DFT results

Measurements on Dy4GaSbS9 (Aea2) find a band gap of 2.58 eV (orthorhombic). Dy4GaSbS9 (space group Aea2) (structure from r2SCAN relaxation) was studied in LC-ωPBE (remark: 4f levels left out), where its calculated lowest direct bandgap equals 7.97 eV. As measured, SbSBr (Pnma) has a band gap of 2.2 eV (single crystal, photoconductivity spectrum). Within r2SCAN0, antimony sulfobromide (space group Pnma) (cell and ions relaxed in r2SCAN+rVV10) is found to have a calculated bandgap of 3.2 eV. When Ba2GdInSe5 (Cmc21) is measured, the band gap is 2.24 eV (diffuse reflectance). Within HSEsol, Ba2GdInSe5 (space group Cmc21) is found to have a calculated bandgap of 2.0 eV. In the lab, Fe2O3 (R-3c) shows an ordered moment of 4.9 μB (α, for Fe). Within PBE+U, alpha-iron(III) oxide (space group R-3c) is found to have a spin moment at the Fe site of 3.78 μ_B.